Calculated properties

crystal & symmetry & theory & remark & result & experiment \\
\hline
trigonal LaThPN4 & P-3m1 & DFT (r2SCAN) & - & average volume per atom 14 Å³/atom & - \\
HfSnCl6 & P312 & hybrid DFT (HSE06) & - & calculated band gap 4.2 eV & - \\
triclinic Sr6Lu17AgO32 & P1 & hybrid DFT (HSE06) & - & average volume per atom 14 Å³/atom & - \\
cubic Ba2BiMnO6 & Fm-3m & r2SCAN+U & - & formation energy -2.3 eV/atom & - \\
C15 CeNi2 & - & DFT (PBEsol) & - & log10 of the Kondo temperature T_K in K 3.7; Ce 4f⁰ weight in the Kondo model 41 %; average mixing strength of the 4f states from the Fermi energy down to 3 eV below it 253 meV & - \\
D019 LaAl3 & - & DFT (PBE) & - & formation energy -0.4 eV/atom & formation enthalpy -176 kJ/mol, or -0.456 eV/atom (powder, direct calorimetry) \\
rhombohedral ZnPdCl6 & R3 & r2SCAN+rVV10 & - & formation energy -0.9 eV/atom & - \\
cubic NaPtZn2 & Fm-3m & DFT (r2SCAN) & - & formation energy -0.3 eV/atom & - \\
orthorhombic GeTeSe & Pmm2 & r2SCAN+rVV10 & - & D_calc 5.41 g/cm^3; formation energy with respect to competing phases 71 meV atom⁻¹; atomization energy per atom 3.19 eV/atom; D(E_F) 0.28 per eV per atom & GeTeSe (α): density 5.6 g/cm³ \\
orthorhombic Ba2PtI2 & Pnma & r2SCAN+rVV10 & - & average volume per atom 38 Å³/atom & - \\
rhombohedral TlPF6 & R-3m & r2SCAN0 & - & average volume per atom 15 Å³/atom & TlPF6 (Pa-3): volume 15.64 Å³/atom (diffraction) \\
B8Se12S3I6 & P21/m & r2SCAN+rVV10 & - & magnetic moment 0.0 Bohr magnetons per atom & - \\
ilmenite-type LiNbO3 & - & DFT (r2SCAN) & - & D_calc 4.41 g/cm^3; atomization energy per atom 6.07 eV/atom & LiNbO3 (trigonal, R3c): density 4.64 g/cm³ (X-ray density) \\
tetragonal Gd2ScSi2 & P4/mbm & DFT (r2SCAN) & - & average volume per atom 23 Å³/atom & - \\
monoclinic Sr4Mn2O7 & C2/m & DFT (r2SCAN) & - & D_calc 5.26 g/cm^3; formation energy with respect to competing phases -25 meV atom⁻¹; atomization energy per atom 5.34 eV/atom & - \\
triclinic Ni(OH)3 & P1 & r2SCAN+U+rVV10 & - & D_calc 3.90 g/cm^3; formation energy with respect to competing phases 33 meV atom⁻¹ & - \\
rhombohedral Cu3Rh4O8 & R-3m & DFT (r2SCAN) & the magnetic order is undecided & largest site-resolved magnetic moment 0.16 μB; magnetisation μ_0M 0.06 T; absolute spin polarisation at the Fermi level 70 %; E(lowest non-FM order) − E(FM) 0.0 meV per magnetic atom & - \\
KFeMo2O8 & P-3m1 & r2SCAN+U & the magnetic order is undecided & largest site-resolved magnetic moment 4.05 μB; magnetisation μ_0M 0.29 T & - \\
KTcBr5 & C2/m & r2SCAN+rVV10 & - & D_calc 4.29 g/cm^3; formation energy with respect to competing phases 109 meV atom⁻¹; atomization energy per atom 3.05 eV/atom; D(E_F) 0.34 per eV per atom & - \\
AuCrF6 & P-1 & r2SCAN+U & - & largest site-resolved magnetic moment 2.19 μB; magnetisation μ_0M 0.00 T; E(lowest non-FM order) − E(FM) -5 meV per magnetic atom & - \\
rhombohedral Si9P4H18 & R3 & DFT (r2SCAN) & - & average volume per atom 32 Å³/atom & - \\
antiperovskite Mg3AsN & Pm-3m & HSEsol & - & average volume per atom 15 Å³/atom & - \\
monoclinic Mg2In2Se5 & C2 & DFT (r2SCAN) & - & ion-clamped dielectric constant (r²SCAN) 5.60 & - \\
tetragonal Rb4Sn9 & I4mm & DFT (PBE) & - & average volume per atom 43 Å³/atom & - \\